CuAl2-type NiTa₂ [I4/mcm]
functional: r2SCAN meta-GGA
volume: 15.4 Å³ per atom
experiment: volume = 15.69 Å³/atom (diffraction)

AcCuSi [P63/mmc]
functional: r2SCAN meta-GGA
volume: 23.4 Å³ per atom

BiAuLu [F4̄3m]
functional: r2SCAN+rVV10
volume: 26.1 Å³ per atom

BiK₃O₄ [P2/c]
functional: r2SCAN+rVV10
volume: 16.9 Å³ per atom
experiment: BiK3O4 (P-1): volume = 18.71 Å³/atom (diffraction)

PaCoSi3H [I4mm]
functional: r2SCAN meta-GGA
volume: 13.1 Å³ per atom

CsMnO4 [F-43m]
functional: r2SCAN+U
volume: 20.7 Å³ per atom
experiment: CsMnO4 (Pnma): volume = 19.32 Å³/atom (diffraction)

TaAg₃Te₄ [P4̄3m]
functional: r2SCAN+rVV10
volume: 32.1 Å³ per atom

GaPdAcSi₂ [I4mm]
functional: r2SCAN meta-GGA
volume: 20.0 Å³ per atom

Cd₃AgTe₄ [P4̄3m]
functional: GGA-PBE
volume: 35.1 Å³ per atom

BePt [Pm3̄m]
functional: GGA-PBE
volume: 11.5 Å³ per atom

NiLu₂Si [Amm2]
functional: GGA-PBE
volume: 19.9 Å³ per atom

PtCaSr [F4̄3m]
functional: GGA-PBE
volume: 31.2 Å³ per atom